According to PBEsol+D3(BJ), Al3SbO7 [R3m] has an electron effective mass of 0.47 electron masses. According to PET-OMat-S (machine-learned potential), SrCuTeO6 [P-31c] (+0.8% (0001) biaxial strain) has an energy relative to the unstrained cell of 1.237 meV/atom and a mean in-plane stress, positive in tension of 1.720 GPa. At the AM05 level, the barium titanium sulfide BaTiS4 [C2/c] (remark: doubtful: it includes the strain energy of another functional's geometry) shows a formation energy of -1.3 eV per atom. According to hybrid DFT (HSE06), Ba5Mg [P-62m] has a formation energy of 0.1 eV per atom. According to r2SCAN+rVV10, intermetallic NbSn [I4/mmm] (remark: doubtful: it includes the strain energy of another functional's geometry) has a formation energy of -0.1 eV per atom. At the PET-OMat-S (machine-learned potential) level, intermetallic NiAgSn6 [P3] shows a volume of 25 Å³ per atom. When Pt3In2 (P63/mmc) is measured, the band gap is 0 eV (a metal, no gap). According to DFT (r2SCAN), intermetallic Pt3In2 [P63/mmc] has a computed band gap of 0.0 eV. At the EAM (force field) level, intermetallic CoNi5Al2 [I4/mmm] shows a shear modulus (Hill average) of 42.43 GPa, a Young's modulus (Hill average) of 113.5 GPa, an elastic constant C11 of 186.8 GPa, an elastic constant C12 of 59.85 GPa, an elastic constant C13 of 101.2 GPa and an elastic constant C33 of 146.7 GPa. According to LAK, intermetallic V4Mo3Fe [P4/mmm] (remark: doubtful) has a density of states within about 0.2 eV of the Fermi level of 0.535 states/eV per atom, a spin polarisation near the Fermi level of 14.16 % and a largest spin moment on one atom of 2.708 μB. According to DFT (r2SCAN), L12 CrPd3 (-0.8% (001) biaxial strain) has a density of states within about 0.4 eV of the Fermi level of 1.089 states/eV per atom, a largest spin moment on one atom of 3.554 μB, an energy relative to the unstrained cell of 0.927 meV/atom and a mean in-plane stress, positive in tension of -1.321 GPa. According to DFT-LDA, the indium nickel aluminum germanide In3NiAl3Ge2 [P-62m] has a density of states within about 0.2 eV of the Fermi level of 0.318 states/eV per atom. At the r2SCAN+D3(BJ) level, C2I4O2Pt2 [C2/c] (-1.6% (010) biaxial strain) shows a longest distance from O to its first shell of neighbours of 1.137 Å and a strain normal to the (010) plane of 1.996 %. According to DFT (PBEsol), InGa3PNSb2 [Pmm2] has a volume of 22 Å³ per atom. According to DFT (PBEsol), Zn3InAlTe6 [R3] has an electron effective mass of 0.15 electron masses. At the vdW-DF3-opt2 level, the indium aluminum arsenide InAl3As4 [Fmm2] (remark: doubtful: it includes the strain energy of another functional's geometry) shows an energy relative to the Pmm2 order of -3.640 meV/atom. According to PET-OMAD-S (machine-learned potential), Cd2SnS2Te [P-3m1] has a formation energy of -0.4 eV per atom. According to DFT (PBEsol), Ta4Ir5Bi5 [I-4] has a hole mass (harmonic mean over directions) of 0.664 m_e. At the hybrid DFT (HSE06) level, the strontium tungsten oxide Sr3WO6 [C2/m] shows an onset of strong absorption (10 per μm) of 4.986 eV, a reflectance at 589 nm of 11.52 %, a refractive index at 589 nm of 2.028, an extinction coefficient at 589 nm of 0.000, a refractive index at 193 nm of 1.545 and an extinction coefficient at 193 nm of 1.362. According to r2SCAN+rVV10, SnGeS3 [P-31m] (constrained to the SnGeSe3 lattice) has a reflectance at 589 nm of 28.75 %, a refractive index at 589 nm of 3.118, an extinction coefficient at 589 nm of 0.739, a refractive index at 193 nm of 1.663 and an extinction coefficient at 193 nm of 2.090. Measurements on MoO3 (Pnma) find a volume of 12.69 Å³/atom (diffraction). At the WC level, the molybdenum oxide MoO3 [Cc] shows a volume of 14 Å³ per atom. According to DFT (PBEsol), the lithium titanium rhodium germanide LiTiRhGe [F-43m] has a Poisson's ratio (Hill average) of 0.286, a longitudinal speed of sound in a polycrystal of 6.037 km/s, a transverse speed of sound in a polycrystal of 3.302 km/s and an elastic Debye temperature of 462.0 K. At the HSE12s level, K2Sb2SSe3 [P1] shows a computed band gap of 1.9 eV. According to DFT-LDA, intermetallic CoCu2 [P-3m1] (remark: doubtful: it includes the strain energy of another functional's geometry) has a formation energy of 0.1 eV per atom. According to HISS, the hafnium cobalt germanide Hf2Co3Ge [P63/mmc] has a density of states within about 0.4 eV of the Fermi level of 0.449 states/eV per atom. According to B3LYP, Cd2Mg6S5Te3 [P3m1] (-1% (0001) biaxial strain) has a computed band gap of 1.7 eV. According to HSE06@PBE, HfZr3S8 [C2/m] has a computed smallest direct gap of 1.954 eV. At the DFT (r2SCAN) level, the zirconium titanium arsenide Zr3TiAs4 [P3m1] shows a lattice constant a of 3.787 Å, a lattice constant c of 12.68 Å, a density of 6.551 g/cm³, a mean distance to the nearest neighbour of 2.658 Å, a shortest distance from As to its first shell of neighbours of 2.550 Å and a longest distance from As to its first shell of neighbours of 2.789 Å. At the HSE06+D3(BJ) level, F [C2/m] (remark: doubtful) shows a hole mass (harmonic mean over directions) of 6.064 m_e. According to SCAN+rVV10, the zirconium tantalum tin selenide ZrTa2SnSe8 [P2/m] ([010] axis strained uniaxially by -2%) has a volume of 24 Å³ per atom. According to r2SCAN0, Pb2STe [C2/m] (remark: doubtful: it includes the strain energy of another functional's geometry) has an energy relative to the C2/m order of -14.46 meV/atom. At the hybrid DFT (HSE06) level, intermetallic Ag2NiCu2Al5 [Cm] shows a density of states within about 0.2 eV of the Fermi level of 0.191 states/eV per atom. According to SevenNet-l3i5 (machine-learned potential), the bismuth vanadium fluoride BiVF6 [R-3] (remark: without LO-TO splitting) has a highest zone-center phonon of 554 cm⁻¹.